1. Ti3Mo3Si5 (space group Cm): PET-OMAD-S (machine-learned potential) (remark: without LO-TO splitting) ω_max(Γ) 584 cm⁻¹
2. C, sheet, in-plane uniaxial ε = +1%, ⊥ shortest lattice translation: CHGNet 0.3.0 (machine-learned potential) (remark: without LO-TO splitting) ω_max(Γ) 1179 cm⁻¹
3. ZrV₂Si₂ (space group I4/mmm, no. 139): DFT-PBEsol (remark: without LO-TO splitting) ω_max(Γ) 510 cm⁻¹
4. HfS₂, sheet: PBE+D3(BJ) (remark: without LO-TO splitting) ω_max(Γ) 321 cm⁻¹
5. ordered Si₀.₅Ge₀.₅ (space group P-6m2, no. 187), -1% uniaxial deformation along [11-20]: DFT-PBEsol (remark: without LO-TO splitting) ω_max(Γ) 463 cm⁻¹ [lab value: Si0.5Ge0.5 (diamond-type random alloy, Fd-3m): highest zone-centre phonon 490 cm⁻¹ (film, 300 K, Raman scattering)]
6. In4PSb3 (space group P-4m2): PET-MAD-S 1.6 (machine-learned potential) (remark: without LO-TO splitting) ω_max(Γ) 274 cm⁻¹
7. Bi₆GaIn₅ (space group P-4m2, no. 115): DFT-PBEsol (remark: without LO-TO splitting) ω_max(Γ) 127 cm⁻¹
8. gray tin (Sn), pressure: 1.5 GPa: MACE-MPA-0 (machine-learned potential) (remark: without LO-TO splitting) ω_max(Γ) 163 cm⁻¹ [lab value: Sn (diamond cubic (alpha-Sn), Fd-3m): highest zone-centre phonon 198 cm⁻¹ (film, 300 K, Raman spectroscopy)]
9. cubic SrTiO3 (space group Pm-3m), +2.25% shear strain between [110] and [001]: CHGNet 0.3.0 (machine-learned potential) (remark: without LO-TO splitting) ω_max(Γ) 484 cm⁻¹ [lab value: unstrained SrTiO3 (cubic perovskite, Pm-3m): highest zone-centre phonon 546.1 cm⁻¹ (single crystal, 300 K, FTIR reflectivity)]
10. CdI2-type MgCl₂, +1.5% (0001) biaxial strain, out-of-plane dimension fixed: DFT (LDA) (remark: without LO-TO splitting) ω_max(Γ) 344 cm⁻¹
11. 2H-GaCuO₂ (space group P6₃/mmc, no. 194): PET-OMAD-S (machine-learned potential) (remark: without LO-TO splitting) ω_max(Γ) 745 cm⁻¹ [lab value: GaCuO2 (rhombohedral delafossite, R-3m): highest zone-centre phonon 729 cm⁻¹ (Raman spectroscopy)]
12. MoPtS₄ (space group P2/m, no. 10): rev-vdW-DF2 (remark: without LO-TO splitting) ω_max(Γ) 350 cm⁻¹
13. AlPtCuTi (space group P4mm, no. 99): DFT-PBEsol (remark: without LO-TO splitting) ω_max(Γ) 316 cm⁻¹
14. MgZnO2 (space group Cmmm), +0.8% biaxial strain in the (001) plane: rigid-ion Morse (force field) (remark: without LO-TO splitting) ω_max(Γ) 701 cm⁻¹
15. BeKSb (space group P6₃mc, no. 186): PET-OMat-S (machine-learned potential) (remark: without LO-TO splitting) ω_max(Γ) 481 cm⁻¹
16. ordered In₀.₅Ga₀.₅N (space group P-4m2, no. 115), +0.5% equibiaxial strain in (001): PET-OMAD-S (machine-learned potential) (remark: without LO-TO splitting) ω_max(Γ) 604 cm⁻¹